Simulation summary

Formula; Space group; Case; Functional; Result; lab value
SrCaAuSb; F-43m; on the lattice of SrCaAuBi; PBE0; computed band gap 1.20 eV; -
triclinic AlIn3P2AsSb; P1, triclinic; uniaxial strain ε = +1% along [010]; MACE-MPA-0+D3(BJ) (machine-learned potential); "energy relative to the unstrained cell 0.368 meV/atom; uniaxial stress, positive in tension 0.442 GPa"; -
cubic Pd3In; Pm-3m, cubic; -; r²SCAN+SOC; "density of states within about 0.2 eV of the Fermi level 0.740 states/eV per atom; mean Fermi velocity 3.704 10⁵ m/s"; -
orthorhombic MgZnO2; Pmmn, orthorhombic; -; DFT (r2SCAN); volume 9.5 Å³ per atom; -
rhombohedral GaS (gallium(II) sulfide); R3m, rhombohedral; (0001)-plane biaxial strain: -1.5%; r²SCAN0; computed band gap 3.34 eV; GaS (3-layer polytype, R3m): band gap = 2.53 eV (nanostructure, optical)
orthorhombic V2Al; Cmcm, orthorhombic; -; hybrid DFT (HSE06); energy of formation -0.24 eV per atom; -
monoclinic MgNi2O3; C2/m, monoclinic; -; hybrid DFT (HSE06); computed band gap 4.97 eV; -
SrZrGe2O7; C2; -; hybrid DFT (HSE06); computed band gap 5.81 eV; -
rhombohedral Mg2AsH; R-3m, rhombohedral; -; DFT (r2SCAN); "density 2.376 g/cm³; mean distance to the nearest neighbour 2.007 Å; lattice constant a 4.127 Å; lattice constant c 17.70 Å; mean distance from the As site to its 6 nearest neighbours 2.649 Å"; -
Pt6Ge2Si; P-62m; -; DFT (PBEsol); bulk modulus 218 GPa; -
monoclinic LiH3SO; C2/m, monoclinic; -; RPA@r²SCAN; energy of formation -0.86 eV per atom; -
rock-salt strontium oxide; -; -; QSGW; computed smallest direct gap 6.636 eV; smallest direct gap = 5.79 eV (NaCl structure, 2 K, at X)
orthorhombic BiGaAlAs3; C2221, orthorhombic; -; DFT (LDA); energy of formation -0.07 eV per atom; -
BeSe; P4/nmm; -0.5% uniaxial strain along [100]; PET-OMAD-S+D3(BJ) (machine-learned potential); volume 16.8 Å³ per atom; -
rhombohedral Na2AgScCl6; R-3, rhombohedral; -; PBEsol+SOC; mean electron mass 1.35 electron masses; -
La2RhNiB2N2; P-4m2; -; DFT (r2SCAN); resistivity at 300 K 23.5 μΩ cm; -